DFT results

Compound, Symmetry, System, Theory, Remark, Result, measured
LaY3Ni4, "Cm, No. 8", -, HSEsol, -, calculated bandgap energy 0.00 eV, -
Ge2Sn4Se5Te, "P3m1, No. 156", -0.5% biaxial strain in the (11-20) plane, SevenNet-l3i5 (machine-learned potential), -, E_strained − E_unstrained 0.263 meV atom⁻¹; half-trace of the in-plane stress tensor (compression negative) -0.305 GPa, -
TiGeO4, I-4m2, "-3.6% biaxial strain in the (110) plane, other dimensions held", r2SCAN, -, lowest optical-branch frequency at the BZ center (negative for an imaginary mode) 195.9 cm^-1; one-third of the trace of the high-frequency dielectric tensor 4.750; directionally averaged long-wavelength refractive index 2.179, -
La5Ta2O12, "C2/m, No. 12", -, PBEsol, -, polycrystalline shear modulus in the Voigt-Reuss-Hill approximation 54.98 GPa; VRH Young's modulus 146.2 GPa; Poisson's ratio from the Hill-averaged bulk and shear moduli 0.330; longitudinal sound velocity vl (polycrystalline) 5.506 km s⁻¹; aggregate shear-wave velocity VS 2.773 km s⁻¹; Debye temperature from elastic constants 373.2 K, -
CaAg3Ga2, "Cmmm, No. 65", -, PBEsol, -, density of states within about 0.2 eV of the Fermi energy 0.343 states/eV per atom; polycrystalline shear modulus in the Voigt-Reuss-Hill approximation 36.12 GPa; VRH Young's modulus 94.23 GPa; Poisson's ratio from the Hill-averaged bulk and shear moduli 0.304; longitudinal sound velocity vl (polycrystalline) 4.185 km s⁻¹; aggregate shear-wave velocity VS 2.219 km s⁻¹, -
LaCuC2, "Amm2, No. 38", -, r2SCAN, -, density of states within about 0.2 eV of the Fermi energy 0.254 states/eV per atom; average band velocity magnitude at EF 4.524 10⁵ m/s; direction-averaged Drude plasma frequency 3.319 eV; ρ0λ averaged over transport directions 23.48 10⁻¹⁶ Ω m², -
KTaO3, "Pm-3m, No. 221", -, PBEsol, without LO-TO splitting, maximum zone-center phonon frequency (no LO-TO splitting) 528 cm^-1, "highest zone-centre phonon 546 cm⁻¹ (single crystal, 300 K, hyper-Raman scattering)"
Ba2Cd2Au4LiZn, "C222, No. 21", -, r2SCAN, -, lowest optical-branch frequency at the BZ center (negative for an imaginary mode) 32.69 cm^-1, -
InGa3NAs3, "Amm2, No. 38", -, HSE06, -, density of states within about 0.2 eV of the Fermi energy 0.131 states/eV per atom, -
NbVMoO8, "Cm, No. 8", -, mBEEF, -, V/N 13.7 Å^3/atom, -
Li4SO3H4, "Pm, No. 6", -, PBE0, doubtful: the cell and its end members may not have kept one structure, ΔE_mix vs. Ama2 LiOH and Ama2 LiSH 37.60 meV atom⁻¹, -
Ca2PtGaO6, R-3, at 16 GPa, r2SCAN, -, relative volume change -7.369 %, -